First-principles data

| formula | space group | system | method | remark | result | expt. |
|---|---|---|---|---|---|---|
| CaF2 | Fm-3m | +1.2% biaxial strain in the (001) plane | HSE06@PBE | - | calculated E$_g$ (direct) 9.620 eV | unstrained CaF2 (fluorite, Fm-3m): smallest direct gap 11.7 eV (single crystal, Γ15-Γ1 interband transition, above exciton peak, reflection spectra) |
| TiMoHfN$_3$ | Imm2 | - | DFT-PBEsol | - | ρ$_{calc}$ 9.866 g/cm3; average nearest-neighbor distance 2.135 Å; lattice constant a 3.041 Å; b 4.338 Å; lattice constant c 9.297 Å; average nearest-neighbor distance at the 6-coordinate Mo site 2.201 Å | - |
| GeTa$_4$C$_4$Sn | P3m1 | +3.38% shear strain between [11-20] and [1-100] | DFT-PBEsol | - | average nearest-neighbor distance 2.133 Å; shortest Ge nearest-neighbour distance 2.665 Å; first-shell Ge bond distance (max.) 2.779 Å | - |
| Al$_2$SeS | P$\bar{6}$m2 | - | PBE+D3(BJ) | without LO-TO splitting | ω$_{max}$(Γ) 484 1/cm | - |
| cubic calcium stannate | - | - | rigid-ion Morse (force field) | - | wavenumber of the lowest-lying optical phonon at the Brillouin zone centre (negative if imaginary) -37.86 1/cm | - |
| pyrite-type nickel diarsenide | - | - | DFT-PBE | without LO-TO splitting | ω$_{max}$(Γ) 260 1/cm | - |
| FePt2Ni9 | P4/mmm | +2% biaxial strain in the (110) plane | CHGNet 0.3.0 (machine-learned potential) | - | elastic strain energy 6.527 meV atom⁻¹; avg. in-plane stress (+ = tension) 4.368 GPa | - |
| ruthenium tetroxide | C2/c | +1.5% biaxial strain in the (100) plane | DFT (LDA) | - | elastic strain energy 0.863 meV atom⁻¹; avg. in-plane stress (+ = tension) 0.685 GPa | - |
| mitrofanovite Pt$_3$Te$_4$ | R$\bar{3}$m | +3% biaxial strain in the (0001) plane | DFT (LDA) | - | DOS within ~0.2 eV of E$_F$ 0.359 states/eV per atom | - |
| VMnO$_4$ | Cmmm | - | DFT (LDA) | - | DOS within ~0.2 eV of E$_F$ 0.522 states/eV per atom; spin polarisation of the electronic states near the Fermi level -36.69 %; largest single-site spin moment (m$_{max}$) 2.312 μ_B | - |
| Y4GaSb | R-3m | - | LDA (VWN) | - | DOS within ~0.2 eV of E$_F$ 0.981 states/eV per atom | - |
| VFeS$_2$Se$_2$ | P$\bar{6}$m2 | on the lattice of FeTaS2Se2 | DFT (LDA) | - | calculated band gap E$_g$ 0.00 eV | - |
| AlGaY$_2$O$_6$ | P$\bar{6}$m2 | - | mBJ | - | average electron effective mass 0.59 m_e | - |
| BiAuF$_4$ | Cmmm | - | rev-vdW-DF2 | - | average electron effective mass 0.67 m_e | - |
| diamond (carbon) | - | +0.75% biaxial strain in the (111) plane | DFT-PBE | - | static relative permittivity 5.9 | unstrained C (diamond, Fd-3m): static permittivity 5.68 (at 1 GHz) |
| LaYAl2O6 | I-42m | - | SevenNet-l3i5 (machine-learned potential) | - | volume 10.8 Å3/atom | - |
| InAlO3 | R-3c | - | DFT-r2SCAN | doubtful: it includes the strain energy of another functional's geometry | E$_{form}$ -2.46 eV atom⁻¹ | - |
| MoVN$_2$ | R$\bar{3}$m | - | WC | doubtful: it includes the strain energy of another functional's geometry | E$_{form}$ -0.67 eV atom⁻¹ | - |
| NbW$_3$S$_7$Se | P3m1 | - | DFT-PBEsol | - | DOS within ~0.4 eV of E$_F$ 0.207 states/eV per atom | - |
| NbTiC$_2$ | P4/mmm | - | revTPSS | - | DOS within ~0.2 eV of E$_F$ 0.315 states/eV per atom; average v$_F$ 6.337 10⁵ m/s | - |
| Zn$_5$CdS$_6$ | Cm | +1.6% biaxial strain in the (100) plane | Stillinger-Weber (force field) | - | volume 21.0 Å3/atom | - |
| indium monotelluride | C2/m | - | PET-OMAD-S+D3(BJ) (machine-learned potential) | doubtful: it relaxed to a cell whose proportions differ from the given one's by over 8% | compression modulus 53 GPa | InTe (I4/mcm): bulk modulus 28.7 GPa (high-pressure diffraction) |
| Al$_2$NP | P3m1 | - | optB88-vdW | - | compression modulus 110 GPa | - |
| Sn$_3$Ge$_5$ | P3m1 | +1% biaxial strain in the (0001) plane, other dimensions held | PBEsol0 | doubtful: the step to a band edge, which was taken from another method's bands, may not hold here | calculated E$_g$ (direct) 0.256 eV | - |
| 4H-GaN | P63mc | started as P63mc | PBE+D3(BJ) | - | volume 11.1 Å3/atom | - |
| Li$_4$NCl | R$\bar{3}$m | -2% biaxial strain in the (0001) plane | WC | - | average electron effective mass 0.42 m_e | - |
| MgZnTe2O8 | P2 | - | DFT-PBE | doubtful | orientationally averaged effective hole mass (harmonic average) 4.073 m_e | - |
| TiHfN$_2$ | Pmmn | - | DFT-PBEsol | - | DOS within ~0.2 eV of E$_F$ 0.357 states/eV per atom | - |
| PbCd2ZnSe4 | P3m1 | - | HSE06@PBE | - | calculated band gap E$_g$ 1.68 eV | - |
| SnCoRu$_2$ | Fm$\bar{3}$m | - | MACE-MPA-0 (machine-learned potential) | - | compression modulus 199 GPa | - |
| Al$_5$In$_2$As$_5$Sb$_2$ | R3m | - | r2SCAN+SOC | - | volume 26.1 Å3/atom | - |
| Al$_3$Ga$_3$As$_5$Sb | P3m1 | +2% biaxial strain in the (0001) plane, other dimensions held | DFT-HSE06 | - | calculated band gap E$_g$ 0.52 eV | - |